DFT results

When cubic RbGeI3 is calculated with HSEsol, the V/N is 39.6 Å^3/atom. In the lab, it shows a volume of 43.07 Å³/atom (diffraction).